PET-OMAD-S (machine-learned potential) gives rock-salt zirconium nitride a mean atomic volume of 11.8 A^3/atom. In experiments on it, the volume is 11.99 Å³/atom (diffraction).